Calculated properties

DFT-r2SCAN predicts that cotunnite-type PbF$_{2}$ has a volume of 16.0 Å³ per atom. When PbF2 (Pnma) is measured, the volume is 16.01 Å³/atom (diffraction).

DFT-r2SCAN gives UTaO$_{5}$ (uranium tantalum oxide) [#28] a volume of 14.1 Å³ per atom.

DFT-PBE gives Hf2SnS5 [C2/m] (no spin) a volume of 30.5 Å³ per atom.

DFT-r2SCAN predicts that HfGeS [P4/nmm] has a volume of 17.4 Å³ per atom. In experiments on it, the volume is 17.25 Å³/atom (diffraction).

DFT-r2SCAN gives KFe$_{2}$F$_{7}$ (potassium iron fluoride) [#139] a volume of 12.1 Å³ per atom.

DFT-r2SCAN gives Pd4BiSb12 [P21] a volume of 26.2 Å³ per atom.

r2SCAN+rVV10 predicts that K2Tl4Cu3Cl10 [Pmm2] has a volume of 24.7 Å³ per atom.

r2SCAN+U gives MoF$_{4}$ (molybdenum fluoride) [#65] a volume of 11.4 Å³ per atom.

r2SCAN+rVV10 predicts that RbKTe (rubidium potassium telluride) [#194] has a volume of 38.5 Å³ per atom.

r2SCAN+rVV10 gives Ba$_{2}$EuBiO$_{6}$ (barium europium bismuth oxide) [#225] a volume of 16.2 Å³ per atom.

DFT-r2SCAN predicts that Li$_{2}$CaMgBi$_{2}$ intermetallic [#115] has a volume of 28.7 Å³ per atom.

DFT-r2SCAN predicts that LiOsGe (lithium osmium germanide) [#62] has a volume of 15.7 Å³ per atom.

r2SCAN+rVV10 gives Re$_{3}$S$_{2}$Br$_{5}$ [#146] a volume of 29.3 Å³ per atom.

DFT-r2SCAN gives Ca$_{2}$MgP$_{2}$ (calcium magnesium phosphide) [#72] a volume of 23.6 Å³ per atom.

DFT-r2SCAN gives PdReF6 [R-3] a volume of 13.6 Å³ per atom.

DFT-r2SCAN gives Y2RhIr4AlB2 [P4/mbm] a volume of 14.2 Å³ per atom.

r2SCAN+U gives BaVO3 [P21/m] a volume of 15.4 Å³ per atom.

DFT-HSE06 predicts that CsPdBr$_{3}$ (cesium palladium bromide) [#221] has a volume of 29.3 Å³ per atom.

DFT-r2SCAN gives CsAgCl$_{2}$ (cesium silver chloride) [#127] a volume of 33.8 Å³ per atom. As measured, CsAgCl2 (Cmcm) has a volume of 29.84 Å³/atom (diffraction).

DFT-r2SCAN gives SrCaOs$_{4}$As$_{4}$ (strontium calcium osmium arsenide) [#123] (no spin) a volume of 19.2 Å³ per atom.

DFT-r2SCAN predicts that Cs$_{2}$AlF$_{5}$ (cesium aluminum fluoride) [#123] has a volume of 20.8 Å³ per atom. As measured, Cs2AlF5 (Pmn21) has a volume of 19.29 Å³/atom (295 K, diffraction).

r2SCAN+D4 predicts that CdAlCl$_{4}$ (cadmium aluminum chloride) [#148] has a volume of 27.6 Å³ per atom.

DFT-PBE gives Ta2VCo2Si3 [Cmc21] a volume of 13.4 Å³ per atom.

r2SCAN+rVV10 gives LiCu$_{3}$Se$_{3}$ (lithium copper selenide) [#59] a volume of 18.6 Å³ per atom.